Experiment gives unstrained Hf3N4 (cubic (c-Hf3N4), I-43d) a band gap of 1.8 eV. We ran GW (G0W0@r2SCAN) on cubic hafnium(IV) nitride (uniaxial strain ε = +1.5% along [110]) and found that its computed Eg^dir is 1.592 eV.
When Ga3InAu4Hf4 (space group P-43m, no. 215) (pressure: 1 GPa) is calculated with TASK, the computed Eg^dir is 0.809 eV.
We ran DFT-HSE06 on Al3PAs2 (space group P3m1) (+1.6% biaxial strain in the (0001) plane) and found that its computed Eg^dir is 2.758 eV.
We ran DFT (LDA) on GaIn2N3 (space group P-3m1, no. 164) (uniaxial strain ε = -0.75% along [0001]) and found that its computed Eg^dir is 0.997 eV.
When ZrSn2F8 (space group C2/m, no. 12) (ε_biax = -2.4% in the (001) plane) is calculated with DFT-HSE06, the computed Eg^dir is 4.955 eV.
Experiment gives unstrained HfSe2 (1T, P-3m1) a smallest direct gap of 2.02 eV (reflectivity). When CdI2-type hafnium diselenide (uniaxial strain ε = +1.6% along [1-100]) is calculated with rev-vdW-DF2, the computed Eg^dir is 1.319 eV.
We ran DFT-HSE06 on Al3P2As (space group P-4m2) (at 3 GPa) and found that its computed Eg^dir is 2.062 eV.
When Bi2Te2O7 (space group C2/m, no. 12) (uniaxial strain ε = -1% along [100]) is calculated with DFT-HSE06, the computed Eg^dir is 4.127 eV.
When BaB2PbO6 (space group R-3) (+2% biaxial strain in the (10-10) plane) is calculated with DFT-r2SCAN, the computed Eg^dir is 2.867 eV.
Measurements on unstrained SnO2 (rutile, P42/mnm) find a band gap of 3.5 eV. When rutile SnO2 (space group P42/mnm) (+3.6% biaxial strain in the (110) plane, other dimensions held) is calculated with DFT (LDA), the computed Eg^dir is 0.175 eV.
When ZrHf2Pb3O9 (space group P3m1, no. 156) is calculated with DFT-HSE06, the computed Eg^dir is 4.189 eV.
When CuMgP (space group P4/nmm, no. 129) is calculated with LAK, the computed Eg^dir is 1.242 eV.
We ran DFT-r2SCAN on PbZrCaSrO6 (space group R3, no. 146) (uniaxial strain ε = +0.8% along [1-100]) and found that its computed Eg^dir is 3.022 eV.
When GeClI (space group Pnma, no. 62) is calculated with DFT (LDA), the computed Eg^dir is 2.340 eV.
Measurements on unstrained SiO2 (P42/mnm) find an optical gap of 8.75 eV (single crystal, 290 K, optical absorption threshold). We ran LMBJ on beta-cristobalite silica (space group I-42d, no. 122) (ε_biax = +1.5% in the (110) plane) and found that its computed Eg^dir is 9.394 eV.
We ran DFT-HSE06 on HgCdS2 (space group Pmc21, no. 26) (in the unit cell of MgHgS2) and found that its computed Eg^dir is 1.400 eV.
When ScInS3 (space group R3c) is calculated with DFT-r2SCAN, the computed Eg^dir is 2.212 eV.
We ran mBEEF on MgAs2 (space group I4122, no. 98) (pressure: 2 GPa) and found that its computed Eg^dir is 1.483 eV.
When InAlB2P4 (space group Pm) is calculated with DFT-HSE06, the computed Eg^dir is 0.993 eV.
We ran DD-r2SCANH on CdBe3S2Se2 (space group R3m, no. 160) (in the unit cell of Be3ZnS2Se2) and found that its computed Eg^dir is 3.142 eV.
When ZnNa2O2 (space group Ibam, no. 72) is calculated with GW (G0W0@r2SCAN), the computed Eg^dir is 3.478 eV.
We ran DFT-HSE06 on Ga2AlNAs2 (space group I-4m2) (at 2.5 GPa) and found that its computed Eg^dir is 0.774 eV.
When SnMgPb3Te5 (space group R3m, no. 160) is calculated with B3LYP (remark: doubtful: this method may have relaxed the cell to another structure than the given one), the computed Eg^dir is 2.176 eV.
When Ca2SCl2 (space group P-3m1) is calculated with HSE06+D3, the computed Eg^dir is 5.421 eV.